Simulation summary

Formula, Symmetry, System, Theory, Remark, Result, experimental value
Nb2Si, I4/mcm, -, HSE, -, ΔHf -0.7 eV per atom, -
K2MnF2Cl4, I4/mmm, -, r²SCAN, -, conduction-band effective mass 1.08 m₀, -
Ca2SeH2, P-3m1, -, GGA-PBEsol, -, mean atomic volume 18 Å³ per atom, -
ordered Sc0.25Ga0.5Al0.25N, Amm2, -, GGA-PBEsol, -, mean atomic volume 12 Å³ per atom, -
rhombohedral Bi2Te3, R-3m, -, r²SCAN+D3(BJ), -, lattice parameter a 4.391 Å; unit cell dimension c 31.41 Å; mass density 7.605 g/cm³; mean nearest-neighbour distance 3.098 Å; min. NN distance for Bi 3.059 Å, "a = 4.386 Å (tetradymite type), density 7.65 g/cm³ (tellurobismuthite)"
ordered BaHf0.5Ti0.5RhP2, C222, -, GGA-PBEsol, -, "longitudinal wave speed cL in a polycrystal 4.333 km/s; speed of sound (shear waves, polycrystal) 2.248 km/s; ΘD (elastic) 273.1 K", -
Yb2ScInO, P4/mmm, -, BEEF-vdW, -, ΔHf -1.5 eV per atom, -
MgAg2SiSe4, I-4, -, r²SCAN, -, mass density 4.824 g/cm³; mean nearest-neighbour distance 2.417 Å; lattice parameter a 5.991 Å; unit cell dimension c 11.20 Å; average distance from the Se site to the atoms in its nearest-neighbour shell 2.287 Å, -
CuSbS, Pmn2_1, -, PBEsol+SOC, -, electronic density of states near the Fermi level (within about 0.2 eV) 0.352 states/eV per atom, -
B2NP, I-42d, +1% uniaxial strain along [100], r²SCAN-L, -, strain-induced change in total energy 1.132 meV atom⁻¹; uniaxial stress (tension positive) 4.506 GPa, -
MoPt2Zn, P4/mmm, -, AM05, without LO-TO splitting, highest Γ-point phonon frequency 236 cm⁻¹, -
LiCuInGaTe4, I-4, -, GGA-PBEsol, doubtful, static k value 13, -
anatase TiO2, I4_1/amd, +3% shear strain between [001] and [100], DD-r²SCANH, -, calculated lowest direct band-gap energy E_dir 4.295 eV, "unstrained TiO2 (anatase, I41/amd): smallest direct gap 3.98 eV (experiment quoted from earlier work)"
Ti2Pt2NiCuAl2, P-4m2, at 10 GPa, GGA-PBEsol, -, mean atomic volume 13 Å³ per atom, -
InGaAlAs3, Cc, -, r²SCAN, -, ΔHf -0.5 eV per atom, -
Rh2SnPb3, Pn-3m, -, r²SCAN, -, ΔHf -0.2 eV per atom, -
InYAl4, P-3m1, -, GGA-PBEsol, -, calculated band-gap energy 0.0 eV, -
ordered PtSSe0.5Te0.5, Pm, +0.75% shear strain between [010] and [100], LAK, -, calculated band-gap energy 0.0 eV, -
ordered LiI0.25Cl0.25Br0.5, I-4, -, GGA-PBEsol, -, mean atomic volume 25 Å³ per atom, -
MgCd2SbClI2, Pm, -, HSE, -, calculated band-gap energy 1.4 eV, -
Al3GaN3P, Cm, -, r²SCAN, -, calculated band-gap energy 0.6 eV, -
low-cristobalite AlPO4, C222_1, -, r²SCAN+D3(BJ)-ATM, -, static k value 4, AlPO4 (phase not stated): static permittivity 3 (microwave dielectric ceramic)
VTiCN, R3m, at 2.5 GPa, GGA-PBEsol, -, electronic density of states near the Fermi level (within about 0.2 eV) 0.404 states/eV per atom; average Fermi velocity 4.458 10⁵ m/s, -
GaAlO3, Cm, -, r²SCAN, -, ΔHf -2.7 eV per atom, -
kesterite Cu2ZnSnSe4, I-4, at 1.5 GPa, HISS+SOC, -, calculated band-gap energy 1.1 eV, Cu2ZnSnSe4 (I-4) at ambient pressure: band gap 1.0 eV (direct)
MgAs2O6, P-31m, -, MS2, -, hole eff. mass (directional harmonic avg.) 2.748 m₀, -
MoTaCN, P31m, -, HSE, -, electronic density of states near the Fermi level (within about 0.4 eV) 0.124 states/eV per atom, -
In3Al2NAs4, R3m, -, HSE, -, electronic density of states near the Fermi level (within about 0.2 eV) 0.031 states/eV per atom, -
LaYAl2, Amm2, on the lattice of LaYGa2, r²SCAN, -, bulk resistivity at room temperature 87 μΩ cm, -
rock-salt RbCl, Fm-3m, -, PET-OMAD-S (machine-learned potential), -, mean atomic volume 35 Å³ per atom, volume 35.63 Å³/atom (diffraction)
CsKPF6, P3m1, -, GGA-PBEsol, -, "C33 9.62 GPa; C44 5.44 GPa; isotropic Poisson ratio (VRH) 0.270; longitudinal wave speed cL in a polycrystal 2.494 km/s; speed of sound (shear waves, polycrystal) 1.400 km/s; ΘD (elastic) 177.0 K", -
Lu3SeP2, Immm, -, r²SCAN, -, "electronic density of states near the Fermi level (within about 0.2 eV) 0.228 states/eV per atom; G_Hill 68.67 GPa; VRH Young's modulus 165.9 GPa; isotropic Poisson ratio (VRH) 0.208; longitudinal wave speed cL in a polycrystal 4.645 km/s; speed of sound (shear waves, polycrystal) 2.820 km/s", -